Simulation summary

r2SCAN+rVV10 predicts that ordered MoSe0.75S1.25 (Cm, monoclinic) ((100) plane strained biaxially by -3.6%, remaining dimensions unchanged) (remark: doubtful) has an electron band mass of 0.47 m_0.

GGA-PBEsol predicts that Mg4TeSSe2 (Pm, monoclinic) has an electron band mass of 0.21 m_0.

GGA-PBEsol gives Sc4AlGaN6 (C2/m) an electron band mass of 0.34 m_0.

GGA-PBEsol gives YScGaN3 (P3m1, trigonal) an electron band mass of 0.36 m_0.

MS2 gives a nanosheet of ordered GeSe0.5Te0.5 (remark: doubtful) an electron band mass of 0.35 m_0.

r²SCAN gives LuInTa2O8 (P2, monoclinic) an electron band mass of 1.90 m_0.

GGA-PBE gives CsSnClIBr (P4/mmm, tetragonal) an electron band mass of 0.12 m_0.

GGA-PBE gives B4AlSbAs4 (Cm, monoclinic) ([010], [001] shear strain component = +4.5%) (remark: doubtful) an electron band mass of 0.40 m_0.

PBEsol+SOC predicts that MgO (Fm-3m) has an electron band mass of 0.34 m_0.

GGA-PBEsol predicts that ordered CuCl0.75Br0.25 (P3m1, trigonal) has an electron band mass of 0.18 m_0.

GGA-PBE gives rhombohedral BiFeO3 (R3c, rhombohedral) (remark: doubtful) an electron band mass of 9.10 m_0.

mBJ gives Zn2SnSiO6 (R3) (-1.2% biaxial strain in the (0001) plane) an electron band mass of 0.37 m_0.

GGA-PBEsol predicts that GaAl3N4 (Pm) (+2% biaxial strain in the (010) plane, other dimensions held) has an electron band mass of 0.26 m_0.

PBEsol+D3(BJ) gives Cs2HgCl4 (P2_1, monoclinic) (+0.8% biaxial strain parallel to (010)) (remark: doubtful: it relaxed to a cell whose proportions differ from the given one's by over 8%) an electron band mass of 0.53 m_0.

SCAN predicts that GeSi5C6 (P3m1) (on the lattice of SnSi5C6) has an electron band mass of 0.45 m_0.

GGA-PBE gives Sc2Ga2SiO8 (C2/m) an electron band mass of 0.46 m_0.

GGA-PBE predicts that Cs2BaPbCl6 (P4/mmm) (at 6 GPa) has an electron band mass of 0.31 m_0.

GGA-PBEsol gives YAlN2 (C2/m, monoclinic) an electron band mass of 0.32 m_0.

GGA-PBE predicts that ordered In0.5Al0.5P (R3m, rhombohedral) ((0001) plane strained biaxially by +2%, remaining dimensions unchanged) has an electron band mass of 0.10 m_0.

GGA-PBEsol gives InGa2Al2P5 (R3m, rhombohedral) (+1.5% biaxial strain parallel to (11-20)) an electron band mass of 0.12 m_0.

GGA-PBEsol predicts that Bi2ScAlO6 (R3, rhombohedral) has an electron band mass of 0.56 m_0.

Experiment gives GaAs (F-43m) an electron mass of 0.068 m_e (Γ valley). GGA-PBE predicts that GaAs has an electron band mass of 0.03 m_0.

GGA-PBE gives NaLaTi2O6 (P4/mmm, tetragonal) (remark: doubtful) an electron band mass of 0.65 m_0.

r²SCAN gives Hf3GeO8 (Pmm2) an electron band mass of 0.48 m_0.

GFN1-xTB (tight binding) predicts that W2MoS4Se2 (P3m1) (+2% uniaxial strain along [0001], other dimensions held) has an electron band mass of 0.84 m_0.

rev-vdW-DF2 predicts that Pb3SnO4 (Pm, monoclinic) ((001) plane strained biaxially by +2%, remaining dimensions unchanged) (remark: doubtful: the k-points may have missed a band edge, or a crossing of bands) has an electron band mass of 0.46 m_0.

GGA-PBEsol gives Mg2CdZnO4 (Pm, monoclinic) an electron band mass of 0.24 m_0.

WC+SOC predicts that cubic perovskite RbZnF3 (Pm-3m, cubic) (+1.5% biaxial strain parallel to (111)) has an electron band mass of 0.41 m_0.

GGA-PBEsol predicts that PbMgSSe (R3m, rhombohedral) has an electron band mass of 0.27 m_0.

r2SCAN+D3(BJ)-ATM gives cubic SrCl2 (remark: doubtful) an electron band mass of 0.72 m_0.

PW91 predicts that Ba2ZrTiO6 (Pmm2) (-3% biaxial strain in the (001) plane) has an electron band mass of 0.72 m_0.

Experimentally, unstrained ZnS (P63mc) has an electron mass of 0.28 m_e (experimental value quoted from Madelung's 1992 compilation). GGA-PBE predicts that wurtzite ZnS (P6_3mc, hexagonal) (-3.6% axial strain along [11-20] at fixed cross-section) has an electron band mass of 0.19 m_0.